Calculated properties

compound & space group & system & functional & remark & result & measured \\
\hline
FeGe2Ni & Pmc21 & biaxially strained by -1.5% in the (001) plane & DFT-PBE & - & lattice parameter a 3.224 Å; lattice parameter b 5.943 Å; unit cell dimension c 5.610 Å; calculated density 8.026 g/cm^3; average nearest-neighbour interatomic distance 2.358 Å; minimum distance from Ge to its nearest neighbors 2.353 Å & - \\
GeO6Si2 & C2 & +0.5% axial strain in the [010] direction & DFT-PBE & doubtful & direction-averaged hole mass mh (harmonic mean) 3.585 m0 & - \\
ClNa & - & in the AgCl lattice & DFT-PBEsol & without LO-TO splitting & highest-frequency Γ mode without LO–TO splitting 206 cm⁻¹ & ClNa (Fm-3m): highest zone-centre phonon 164 cm⁻¹ (film, far-infrared transmission) \\
ordered Ba0.5Sr0.5Hf0.5Ti0.5O3 & Cm & -1% axial strain in the [001] direction & DFT-PBE & - & applied uniaxial stress (σ > 0 for tension) -2.513 GPa & - \\
C5NbTa2W2 & R-3m & biaxially strained by +1.5% in the (0001) plane & DFT-PBEsol & - & strain perpendicular to the (0001) plane -1.177 % & - \\
rocksalt OZn & - & - & DFT-PBE & - & isotropic Poisson ratio (VRH) 0.336; longitudinal acoustic velocity (polycrystalline average) 6.081 km/s; polycrystalline shear wave velocity 3.023 km/s; ΘD (elastic) 465.1 K & OZn (P63mc): longitudinal speed of sound 6.4 km/s (300 K), Debye temperature 416 K; OZn (hexagonal, P63mc): Poisson's ratio 0.358 (polycrystal, 293 K); OZn (wurtzite, P63mc): transverse speed of sound 2945 m/s, or 2.945 km/s \\
trigonal Te & P3221 & biaxially strained by -2.25% in the (0001) plane & vdW-DF2 & doubtful: it relaxed to a cell whose proportions differ from the given one's by over 8% & cell volume per atom 39.9 Å³ per atom & unstrained Te (P3221): volume 33.77 Å³/atom (diffraction) \\
AsF6Rb & R-3 & - & GW (G₀W₀@PBE) & - & computed direct band gap 10.25 eV & - \\
Ge2CO6 & C2 & - & WC & - & direction-averaged hole mass mh (harmonic mean) 3.711 m0 & - \\
ordered Sn0.25Ge0.75O2 & Cmmm & uniaxially strained by -4.5% along [001], zero transverse strain & DFT-PBEsol & - & direction-averaged hole mass mh (harmonic mean) 1.377 m0 & - \\
CGa2S & P3m1 & - & PET-OMAD-S (machine-learned potential) & - & lowest optical phonon frequency at Γ (imaginary shown as negative) 104.2 cm⁻¹ & - \\
CdCl2-type Cl2Co & - & -0.8% axial strain in the [11-20] direction & B3LYP & - & computed band gap Eg 3.93 eV & unstrained Cl2Co (R-3m): optical gap 3.35 eV (single crystal, charge-transfer absorption edge) \\
AlAs6Ga5 & Cm & biaxially strained by -1.5% in the (001) plane & DFT-PBE & - & distance from aluminum to the furthest atom in its first coordination sphere 2.480 Å; strain perpendicular to the (001) plane 0.711 % & - \\
Zr4PtZn & C2/m & - & DFT (LDA) & - & cell volume per atom 19.0 Å³ per atom & - \\
In3GaP3Sb & Pmm2 & +1.12% shear strain between [001] and [100] & PET-OMat-S (machine-learned potential) & - & strain energy 0.381 meV/atom; shear stress 0.407 GPa & - \\
In6N5P & P3m1 & - & DFT-PBEsol & - & DOS near EF (about ±0.4 eV) 0.069 states/eV per atom & - \\
N5Nb3V2 & Amm2 & biaxially strained by +1% in the (100) plane & DFT-PBEsol & - & DOS near EF (about ±0.2 eV) 0.159 states/eV per atom; strain energy 4.481 meV/atom; half-trace of the in-plane stress tensor (compression negative) 7.481 GPa & - \\
ordered AlSe0.5S0.5 & - & ultrathin sheet, biaxially strained in plane by +6% & revPBE & - & ionisation energy 5.46 eV & - \\
CNNb2 & R-3m & - & DFT-PBE & without LO-TO splitting & highest-frequency Γ mode without LO–TO splitting 671 cm⁻¹ & - \\
RbCuTiN2 & P-4m2 & +1.5% uniaxial strain along [100] & DFT-PBE & - & conduction-band effective mass 0.41 m0 & - \\
Ge2Ta & I4/mmm & +1% axial strain in the [100] direction & DFT-PBEsol & - & cell volume per atom 16.0 Å³ per atom & unstrained Ge2Ta (P6222): volume 15.79 Å³/atom (diffraction) \\
Cr2CN & R-3m & spins ferromagnetic & DFT-PBE & doubtful & magnetic moment 0.83 Bohr magnetons per atom & - \\
AlCoIrTi & P4mm & - & vdW-DF-cx & - & magnetic moment 0.10 Bohr magnetons per atom & - \\
CdNiSe2 & R3m & biaxially strained by +1.6% in the (0001) plane & DFT-r2SCAN & - & magnetic moment 0.41 Bohr magnetons per atom & - \\